{"formula": "Fe5Li5Ni2O12", "sg": "No. 5", "xc": "r2SCAN+U", "largest site-resolved magnetic moment [μB]": 3.98, "net magnetization [T]": 0.00, "energy of the lowest non-ferromagnetic order relative to the ferromagnetic state [meV per magnetic atom]": -80}
{"formula": "Cu2MnTe3", "sg": "P21/m", "xc": "r2SCAN+rVV10", "largest site-resolved magnetic moment [μB]": 3.88, "net magnetization [T]": 0.29, "abs((N_↑ − N_↓)/(N_↑ + N_↓)) at EF [%]": 52, "energy of the lowest non-ferromagnetic order relative to the ferromagnetic state [meV per magnetic atom]": 21}
{"formula": "C18CoHf36Si17", "sg": "No. 38", "xc": "DFT (r2SCAN)", "remark": "the magnetic order is undecided", "largest site-resolved magnetic moment [μB]": 1.79, "net magnetization [T]": 0.00, "abs((N_↑ − N_↓)/(N_↑ + N_↓)) at EF [%]": 0.00, "energy of the lowest non-ferromagnetic order relative to the ferromagnetic state [meV per magnetic atom]": -2}
{"formula": "MgCr2Se4", "sg": "Fd-3m", "xc": "DFT (r2SCAN)", "largest site-resolved magnetic moment [μB]": 2.95, "net magnetization [T]": 0.45, "energy of the lowest non-ferromagnetic order relative to the ferromagnetic state [meV per magnetic atom]": 14}
{"formula": "Pt2AlCrO8", "sg": "Immm", "xc": "r2SCAN+U", "remark": "the magnetic order is undecided", "largest site-resolved magnetic moment [μB]": 1.87, "net magnetization [T]": 0.12, "abs((N_↑ − N_↓)/(N_↑ + N_↓)) at EF [%]": 67, "energy of the lowest non-ferromagnetic order relative to the ferromagnetic state [meV per magnetic atom]": 3}
{"formula": "O4Ti2V", "sg": "No. 2", "xc": "r2SCAN+U", "remark": "the magnetic order is undecided", "largest site-resolved magnetic moment [μB]": 2.07, "net magnetization [T]": 0.72, "abs((N_↑ − N_↓)/(N_↑ + N_↓)) at EF [%]": 100, "energy of the lowest non-ferromagnetic order relative to the ferromagnetic state [meV per magnetic atom]": 4}
{"formula": "lithium vanadyl arsenate", "sg": "No. 11", "xc": "r2SCAN+U", "remark": "the magnetic order is undecided", "largest site-resolved magnetic moment [μB]": 0.71, "net magnetization [T]": 0.12, "energy of the lowest non-ferromagnetic order relative to the ferromagnetic state [meV per magnetic atom]": 0.0}
{"formula": "C15b MgNi4Y", "xc": "DFT (r2SCAN)", "remark": "the magnetic order is undecided", "largest site-resolved magnetic moment [μB]": 0.16, "net magnetization [T]": 0.07, "abs((N_↑ − N_↓)/(N_↑ + N_↓)) at EF [%]": 26, "energy of the lowest non-ferromagnetic order relative to the ferromagnetic state [meV per magnetic atom]": 1}
{"formula": "ZnMnF6", "sg": "R-3", "xc": "r2SCAN+U", "largest site-resolved magnetic moment [μB]": 2.51, "net magnetization [T]": 0.37, "energy of the lowest non-ferromagnetic order relative to the ferromagnetic state [meV per magnetic atom]": 1, "measured": "saturation moment per atom 0.359 μB (LiSbF6 type, 4.2 K, magnetization vs 1/H)"}
{"formula": "Fe3AlC", "sg": "R-3m", "xc": "DFT (r2SCAN)", "largest site-resolved magnetic moment [μB]": 2.13, "net magnetization [T]": 0.00, "abs((N_↑ − N_↓)/(N_↑ + N_↓)) at EF [%]": 0.00, "energy of the lowest non-ferromagnetic order relative to the ferromagnetic state [meV per magnetic atom]": -84}
{"formula": "GdAl2Si2", "sg": "P-3m1", "xc": "DFT (r2SCAN)", "remark": "the magnetic order is undecided", "largest site-resolved magnetic moment [μB]": 7.10, "net magnetization [T]": 0.83, "abs((N_↑ − N_↓)/(N_↑ + N_↓)) at EF [%]": 18, "energy of the lowest non-ferromagnetic order relative to the ferromagnetic state [meV per magnetic atom]": 1}
{"formula": "MnSb2V", "sg": "No. 164", "xc": "DFT (r2SCAN)", "largest site-resolved magnetic moment [μB]": 3.84, "net magnetization [T]": 0.63, "abs((N_↑ − N_↓)/(N_↑ + N_↓)) at EF [%]": 71, "energy of the lowest non-ferromagnetic order relative to the ferromagnetic state [meV per magnetic atom]": -13}
{"formula": "Al16Bi7Se32Ta", "sg": "No. 79", "xc": "HSEsol", "remark": "the magnetic order is undecided", "largest site-resolved magnetic moment [μB]": 1.12, "net magnetization [T]": 0.02}
{"formula": "Ca47MoSn16O16", "sg": "I4/mmm", "xc": "DFT (r2SCAN)", "largest site-resolved magnetic moment [μB]": 2.08, "net magnetization [T]": 0.00, "abs((N_↑ − N_↓)/(N_↑ + N_↓)) at EF [%]": 0.00, "energy of the lowest non-ferromagnetic order relative to the ferromagnetic state [meV per magnetic atom]": -4}
{"formula": "Fe2Co2Al", "sg": "R-3m", "xc": "DFT (r2SCAN)", "largest site-resolved magnetic moment [μB]": 2.84, "net magnetization [T]": 1.71, "abs((N_↑ − N_↓)/(N_↑ + N_↓)) at EF [%]": 24, "energy of the lowest non-ferromagnetic order relative to the ferromagnetic state [meV per magnetic atom]": 178}
{"formula": "Heusler Fe2GeMn", "xc": "DFT (r2SCAN)", "largest site-resolved magnetic moment [μB]": 2.97, "net magnetization [T]": 0.00, "abs((N_↑ − N_↓)/(N_↑ + N_↓)) at EF [%]": 0.00, "energy of the lowest non-ferromagnetic order relative to the ferromagnetic state [meV per magnetic atom]": -109, "measured": "Fe2GeMn (alloy, P63/mmc): saturation moment per atom 1.375 μB (saturation magnetization)"}